* Al3BNP3 [Cm], biaxially strained by -1% in the (010) plane: r²SCAN V/N 15.4 A^3/atom
* TaWRuNi5 [Amm2]: r²SCAN V/N 12.2 A^3/atom
* Ti4MoCu3 [P4/mmm]: r²SCAN V/N 14.8 A^3/atom
* MAX-phase Ti2GaC, biaxially strained by +1.5% in the (11-20) plane: r²SCAN V/N 14.0 A^3/atom
* Pb2CoTeO6 [R-3]: HSE V/N 12.9 A^3/atom [observed: Pb2CoTeO6 (Fm-3m): volume = 12.82 Å³/atom (diffraction)]
* Mn2CoNi [Cmmm]: PET-OMat-S (machine-learned potential) V/N 10.6 A^3/atom
* paramontroseite VO2 [Pnma]: GGA-PBEsol V/N 10.4 A^3/atom [observed: volume = 11.21 Å³/atom (diffraction)]
* Y2GaAl4Si [Amm2], biaxially strained by -1.5% in the (001) plane: r²SCAN V/N 18.8 A^3/atom
* Gd3SnS [Pm-3m]: GGA-PBEsol V/N 27.2 A^3/atom
* Nb4MoSi3C8 [P3m1], -0.8% biaxial strain in the (0001) plane: PET-OMAD-S (machine-learned potential) V/N 12.3 A^3/atom
* Sb2Se2Te [R-3m], -2% axial strain in the [11-20] direction: r2SCAN+D3(BJ) V/N 28.6 A^3/atom [observed: unstrained Sb2Se2Te (R3m): volume = 28.79 Å³/atom (diffraction)]
* Be6CdHgSe8 [F-43m]: MACE-MPA-0 (machine-learned potential) V/N 20.5 A^3/atom
* TiMoPtSi3 [Amm2], +2.4% axial strain in the [001] direction: PET-OMAD-S (machine-learned potential) V/N 14.3 A^3/atom
* Hf2MoSe3Te3 [P3m1]: rev-vdW-DF2 V/N 25.5 A^3/atom
* Fe9CoPt2 [C2/m]: EAM (force field) V/N 11.5 A^3/atom
* tetragonal Heusler Rh2CoSb: WC V/N 14.4 A^3/atom